Simulation summary

When GeO8SiZr2 (Pm, No. 6) is calculated with GGA-PBEsol, the highest zone-centre vibration of the computed cell is 855.3 cm⁻¹.
We ran DFT-LDA on N2NbTa (P-6m2, No. 187) and found that its density of states within about 0.2 eV of the Fermi level is 0.079 states/eV per atom.
When Al3InB2N6 (P1) is calculated with GGA-PBEsol, the longitudinal speed of sound in a polycrystal is 9.672 km/s, the transverse speed of sound in a polycrystal is 5.585 km/s and the elastic Debye temperature is 876.4 K.
When a nanosheet of Bi2S3Sb2Te3 (Cm, No. 8) (number of layers: 1) is calculated with PET-OMAD-S+D3(BJ) (machine-learned potential), the energy of formation is -0.2 eV per atom.
Experimentally, Hf0.5Zr0.5O2 (alloy, mixed orthorhombic/tetragonal) has a static permittivity of 61 (298 K, 10 nm ALD film, oxygen-deficient (0.1 s ozone dose), 1 kHz, zero bias, small-signal capacitance). We ran GGA-PBEsol on HfO4Zr (P21, No. 4) and found that its static permittivity is 19.
We ran r2SCAN meta-GGA on a neutral F vacancy in cubic K2SiF6 (Fm-3m) (36-atom cell) and found that its mean outward shift of the defect site's first shell of neighbours is -0.057 Å and its largest shift of a host atom is 0.057 Å.
As measured, bulk AsGa2P (alloy, F-43m) has a band gap of 2.0 eV (300 K). When the (11-20) facet of AsGa2P (P3m1, No. 156) (3.9 Å thin film) is calculated with HSE06@PBE, the calculated band gap is 2.6 eV.
When Ge2LaO8Ta (I-4m2, No. 119) is calculated with GGA-PBE, the calculated band gap is 3.0 eV.